DFT results

* BaSrRhH5 (space group Imm2), +2.4% uniaxial strain along [100]: DFT-LDA computed smallest direct gap 0.731 eV
* VTaCTe2 (space group P3m1), in the VTaCSe2 lattice: rev-vdW-DF2 density of states within about 0.2 eV of the Fermi level 0.396 states/eV per atom
* SrTaH7 (space group P2_1/m), at 6 GPa: r2SCAN meta-GGA (remark: doubtful: two programs disagree under PBEsol) mean electron mass 2.02 m_e
* Ca4AsS2Cl (space group I4/mmm): OFR2 hole mass (harmonic mean over directions) 0.540 m_e
* Cd2Hg2SSe3 (space group R3m): r2SCAN meta-GGA computed band gap 0.00 eV
* tellurite (TeO2), at 6 GPa: DD-r2SCANH computed smallest direct gap 3.678 eV; vs measured: TeO2 (Pbca) at ambient pressure: optical gap 3.7 eV (optical absorption)
* CoAuAl (space group F-43m): PET-OMat-S (machine-learned potential) (remark: not the ground state) lowest optical phonon at the zone centre (negative if imaginary) 165.2 cm⁻¹
* Pb2MgZnS4 (space group Pm): DFT-LDA hole mass (harmonic mean over directions) 0.883 m_e
* Ag3TlGa2S6 (space group I-4), in the Ag3TlGa2Se6 lattice: r2SCAN meta-GGA computed smallest direct gap 0.528 eV
* RhPdIn2 (space group Fm-3m): vdW-DF-C09 (remark: doubtful) density of states within about 0.4 eV of the Fermi level 0.554 states/eV per atom
* B6NP5 (space group Pmm2), ε_biax = +3% in the (001) plane, all other strains zero: DFT-LDA hole mass (harmonic mean over directions) 0.303 m_e
* Y4ZnPdAu2Al8 (space group Cm), +1.5% uniaxial strain along [001]: r2SCAN meta-GGA lattice constant a 8.774 Å, lattice constant b 13.54 Å, lattice constant c 5.663 Å, density 6.134 g/cm³, mean distance to the nearest neighbour 2.716 Å, shortest distance from Zn to its first shell of neighbours 2.714 Å
* BaSrBi4O12 (space group C2/m), ε_biax = +1.6% in the (001) plane, all other strains zero: mBJ (remark: doubtful) hole mass (harmonic mean over directions) 6.707 m_e
* In4B2P5Sb (space group P3m1): rMS-RPBEl (remark: doubtful) density of states within about 0.4 eV of the Fermi level 0.141 states/eV per atom
* HfCuSi (space group P6_3/mmc): HSE06 hybrid DFT bulk modulus 152 GPa
* A15 V3Al: r2SCAN meta-GGA computed band gap 0.00 eV; vs measured: band gap 0 eV (A15, a metal, no gap)
* Nb2TiTaC4 (space group P3m1): RPA@r2SCAN energy of formation -0.18 eV/atom
* MgZrCo2 (space group Fm-3m): MS1 volume 14.4 Å³/atom
* LaNiCuSi2 (space group P4/nmm), biaxial ε_∥ = +0.5%, (001) plane: MS-PBEl computed band gap 0.00 eV
* C9H8BrNS (space group P-1): HSE06+D3 mean distance to the nearest neighbour 1.211 Å, shortest distance from Br to its first shell of neighbours 1.871 Å, longest distance from Br to its first shell of neighbours 1.871 Å
* BeCdHgSe3 (space group Cm): MACE-MPA-0 (machine-learned potential) energy of formation -0.50 eV/atom
* C2CuN2Se2 (space group C2/m), at 2 GPa: optB88-vdW (remark: doubtful) density of states within about 0.2 eV of the Fermi level 0.328 states/eV per atom, largest spin moment on one atom 0.000 μB
* MnCo2Ga3 (space group P4/mmm): WC density of states within about 0.2 eV of the Fermi level 0.433 states/eV per atom, spin polarisation near the Fermi level -5.78 %, largest spin moment on one atom 2.268 μB, magnetocrystalline anisotropy (positive for an easy axis) 0.079 meV/atom, magnetocrystalline anisotropy per volume (positive for an easy axis) 1.045 MJ/m³, orbital moment of the most magnetic element 0.040 μB
* TiC (space group Cmmm): MS2 (remark: doubtful: it includes the strain energy of another functional's geometry) energy of formation -0.14 eV/atom; vs measured: TiC (NaCl type, Fm-3m): formation enthalpy -0.959 eV/atom (298 K)